{"compound": "B2 Ca1 Ir3 (10-11) surface", "space_group": "P6/mmm, hexagonal", "method": "r2SCAN", "work function [eV]": 4.10}
{"compound": "C1 Mn2 Rh1", "space_group": "P63/mmc, hexagonal", "method": "r2SCAN", "net moment [μB per atom]": 0.00}
{"compound": "monoclinic potassium hexabromotellurate", "space_group": "P21/c, monoclinic", "method": "r2SCAN+rVV10", "density [g/cm³]": 3.83, "energy above competing phases [meV/atom]": -52, "cohesive energy [eV/atom]": 2.63}
{"compound": "Al4 O8 Sn1", "space_group": "C2/m, monoclinic", "method": "r2SCAN", "bulk modulus [GPa]": 179}
{"compound": "Cu5 Li2 O14 Si4", "space_group": "P-1, triclinic", "method": "HSE06", "volume [Å³ per atom]": 11.1, "experiment": "volume 10.82 Å³/atom (diffraction)"}
{"compound": "L21 Co2FeGe", "method": "the RPA on formation and cohesion (on r2SCAN's orbitals)", "cohesive energy by the RPA [eV per atom]": 4.28}
{"compound": "Bi4 Sn1 Te7", "space_group": "P-3m1, trigonal", "method": "r2SCAN+rVV10", "net moment [μB per atom]": 0.00}
{"compound": "double perovskite Sr2YSbO6", "method": "r2SCAN", "energy of formation [eV per atom]": -2.94}
{"compound": "As1 P1 Sn1 Zn1 (221) surface", "space_group": "Cc, monoclinic", "method": "r2SCAN+rVV10", "surface energy [J/m²]": 0.92}
{"compound": "Mn3V2O8", "space_group": "Cmce", "method": "r2SCAN+U", "shear modulus [GPa]": 50, "Young's modulus [GPa]": 132}
{"compound": "Ba2OTe", "space_group": "P4/nmm", "method": "r2SCAN+rVV10", "net moment [μB per atom]": 0.00}
{"compound": "Co1 Rh2 Sn1 (100) surface", "space_group": "I4/mmm, tetragonal", "method": "r2SCAN", "surface energy [J/m²]": 1.60}